DFT results

Task: estimate the DFT-PBE result for the (10-10) surface plane of HfW5N6 (hafnium tungsten nitride) (P-31m) (13.0 Å film).
Answer: surface formation energy 2.32 J m-2

Q: What does DFT-PBEsol give for In substituting for Ge in CaHgGeSe3 (P-6) (1 in 6)?
A: The calculated largest gap near E_F is 0.637 eV and the calculated occupied-unoccupied gap is 0.000 eV.

Q: What does DFT-PBEsol give for a (001)-oriented film of Na-Tl compound NaTl (about 8 Å thick, with Mg for the outermost Na)?
A: The near-Fermi-level density of states (DOS, window half-width ≈ 0.2 eV) is 0.690 states/eV per atom.

Q: What does vdW-DF-cx give for a sheet of NbWSe4 (Cm) (1 layer)?
A: The work function φ is 5.46 eV.

Q: What does PET-MAD-S 1.6 (machine-learned potential) give for a neutral vacancy on the Si sublattice (next to 4 Nb, 3 Sc and 2 Si) in ScNbSi2 (scandium niobium silicide) (Pmc21) (32-atom cell, from the pure elements)?
A: The E_form is 2.30 eV.

Task: estimate the DFT-PBE result for the (11-20) surface plane of InAl2As3 (indium aluminum arsenide) (P3m1) (4.1 Å film).
Answer: ionization potential 5.49 eV

Task: estimate the DFT-PBE result for a (1 1 0)-oriented ordered Si0.5Sn0.25Ge0.25 surface (P4/mmm) (8.2 Å film) (remark: doubtful).
Answer: near-Fermi-level density of states (DOS, window half-width ≈ 0.2 eV) 0.538 states/eV per atom

Task: estimate the DFT (LDA) result for SnGeS2Se2 (Cm).
Answer: calculated band gap 0.00 eV

Q: What does MACE-MPA-0 (machine-learned potential) give for a Hg dopant on a Ga site in a sheet of GaAlO3 (gallium aluminum oxide) (1 in 7)?
A: The energy of substitution is 4.00 eV.

Task: estimate the MACE-MPA-0 (machine-learned potential) result for YTaO4 (yttrium tantalum oxide) (Cmmm).
Answer: cell volume per atom 13.6 Å^3/atom
Experiment gives YTaO4 (P2/c) a volume of 12.21 Å³/atom (diffraction).

Q: What does DFT-PBE give for Se substituting for Te (next to 2 Mo and 1 Re) in MoReS2Te2 (Imm2) (1 in 8)?
A: The energy of substitution is -0.11 eV.

Task: estimate the DFT-PBE result for a (0001) film of Co (about 10 Å thick, with Pd for the outermost Co).
Answer: work function φ 4.98 eV

Q: What does r2SCAN+rVV10 give for the (0 1 0) surface plane of La2ScInO6 (lanthanum scandium indium oxide) (P21/c) (8.8 Å film) (remark: doubtful: it includes the strain energy of another functional's geometry)?
A: The surface formation energy is 1.42 J m-2.

Q: What does DFT-PBE give for a Pb dopant on an Al site (site 2 of 2) in defect chalcopyrite CdAl2Te4 (I-4) (1 in 10)?
A: The cell parameter a is 6.337 Å, the unit cell dimension c is 12.06 Å, the average nearest-neighbor distance at the 4-coordinate dopant site is 3.035 Å and the change in cell volume per atom is 2.551 %.

Q: What does DFT-PBE give for neutral Hf on the S site in Hf2CS (R-3m) (28-atom cell, from the pure elements)?
A: The E_form is 7.99 eV.

Task: estimate the HSE06@PBE result for cubic SrF2 (Fm-3m).
Answer: calculated largest gap near E_F 9.033 eV and calculated occupied-unoccupied gap 9.033 eV

Q: What does DFT-PBEsol give for Ag10P2S8I3Cl (Cm)?
A: The mass per unit volume is 5.655 g/cc, the average nearest-neighbour interatomic distance is 2.365 Å, the cell parameter a is 12.84 Å, the length of lattice vector b is 14.92 Å, the unit cell dimension c is 6.411 Å and the conventional unit-cell parameter β is 119.9 °.

Task: estimate the PBE0@PBE result for a (11-20)-oriented Mg3SSe2 surface (P3m1) (8.3 Å film).
Answer: ionization potential 7.29 eV

Q: What does DFT-PBE give for the (0001) surface plane of hexagonal diamond (C) (14.6 Å film, hydrogen-capped)?
A: The electron affinity χ is 0.83 eV.

Q: What does DFT-PBE give for a neutral B interstitial defect in linzhiite (FeSi2) (24-atom cell)?
A: The near-Fermi-level density of states (DOS, window half-width ≈ 0.4 eV) is 0.440 states/eV per atom, the spin polarisation near the Fermi level is 9.19 % and the max. atomic spin moment m_s is 0.205 Bohr magnetons.

Q: What does DFT-PBEsol give for a neutral vacancy on the Ga sublattice in CuPt-ordered Al0.5Ga0.5As (28-atom cell) (remark: doubtful: the moment doesn't fit the electron count, so bands are partly filled on this k-mesh)?
A: The total magnetization of the cell is 0.755 Bohr magnetons and the max. atomic spin moment m_s is 0.345 Bohr magnetons.

Task: estimate the rev-vdW-DF2 result for Sn2AsBr (Pmn21).
Answer: cell volume per atom 29.3 Å^3/atom

Task: estimate the HSE06@PBE result for SiO2 (Pna21).
Answer: calculated band gap 7.54 eV
Experimentally, SiO2 (amorphous, fused silica) has a band gap of 9.0 eV (298 K).

Task: estimate the EAM (force field) result for a (1 1 0)-oriented V surface (Im-3m) (12.6 Å film).
Answer: surface formation energy 2.12 J m-2
Measurements on V (bcc, Im-3m) find a mean surface energy of 2.5 J/m².

Q: What does DFT (LDA) give for a 2D sheet of ZnTiSb2 (zinc titanium antimonide) (R3m) (2 layers) (remark: doubtful)?
A: The electron affinity χ is 4.64 eV.

Task: estimate the DFT-r2SCAN result for Zn5SeTe4 (R3m).
Answer: enthalpy of formation -0.60 eV per atom

Q: What does DFT (LDA) give for a Cu dopant on a Co site in Co-Ni-Al compound CoNi3Al4 (R-3m) (1 in 4)?
A: The near-Fermi-level density of states (DOS, window half-width ≈ 0.4 eV) is 0.466 states/eV per atom.

Task: estimate the Stillinger-Weber (force field) result for HgZnSeS (P3m1).
Answer: elastic tensor component C44 25.21 GPa, polycrystalline Poisson's ratio ν (Hill average) 0.335, longitudinal wave speed c_L in a polycrystal 3.942 km s⁻¹, speed of sound (shear waves, polycrystal) 1.965 km s⁻¹ and θ_D^el 228.3 K

Q: What does PBE+D3(BJ) give for a (1 1 0)-oriented ordered Cd0.5Zn0.5Te surface (I-42d) (8.9 Å film)?
A: The ionization potential is 5.22 eV.

Q: What does DFT-PBE give for SnGeSTe (R3m)?
A: The calculated largest gap near E_F is 0.419 eV and the calculated occupied-unoccupied gap is 0.419 eV.

Q: What does DFT-PBE give for the (100) surface of MnFeGe2 (P21) (13.9 Å film)?
A: The work function φ is 4.21 eV.

Task: estimate the rVV10 result for a 2D sheet of SnGeBr2I2 (P2/m) (3 layers).
Answer: calculated min. direct gap 1.742 eV